Calculated properties

r2SCAN gives a Cr-for-Bi substitution (site 1 of 2) in triclinic TaBiO4 (P-1) (1 in 4) a calculated widest gap near the Fermi level of 2.439 eV and a calculated gap between filled and empty levels of 2.439 eV. Experimentally, undoped TaBiO4 (P-1) has a band gap of 2.77 eV (powder, UV-visible diffuse reflectance).

HSE06 gives a neutral vacant Se site (site 1 of 4) in rhombohedral Al2Mg3Se6 (R3) (33-atom cell) a calculated widest gap near the Fermi level of 2.851 eV and a calculated gap between filled and empty levels of 2.851 eV.